{"compound": "MoHf2C3", "space_group": "P63mc", "system": "+1.5% uniaxial strain along [11-20]", "method": "PET-OMat-S (machine-learned potential)", "cell volume per atom [Å³/atom]": 14.7}
{"compound": "Nb3Sb", "space_group": "Pm-3n", "system": "+2% biaxial strain in the (111) plane", "method": "PET-OMat-S (machine-learned potential)", "cell volume per atom [Å³/atom]": 19.2, "measured": "unstrained Nb3Sb (Pm-3n): volume 18.19 Å³/atom (diffraction)"}
{"compound": "Mo7CrN8", "space_group": "P3m1, #156", "method": "DFT-PBEsol", "cell volume per atom [Å³/atom]": 9.6}
{"compound": "BaCaCu2Se4", "space_group": "P4/mmm, #123", "method": "MACE-MPA-0 (machine-learned potential)", "cell volume per atom [Å³/atom]": 25.7}
{"compound": "K2SnTe3", "space_group": "Cmce", "system": "-0.75% biaxial strain in the (010) plane", "method": "PBE+D3", "cell volume per atom [Å³/atom]": 36.3, "measured": "unstrained K2SnTe3 (Cmce): volume 36.01 Å³/atom (170 K, diffraction)"}
{"compound": "InGaAl2N4", "space_group": "P-4m2, #115", "method": "DFT (r2SCAN)", "cell volume per atom [Å³/atom]": 11.8}
{"compound": "MnFe2BGe", "space_group": "I4/mcm, #140", "method": "DFT-PBE", "cell volume per atom [Å³/atom]": 11.5}
{"compound": "Al4P2AsSb", "space_group": "Pmm2, #25", "method": "SevenNet-l3i5 (machine-learned potential)", "cell volume per atom [Å³/atom]": 23.7}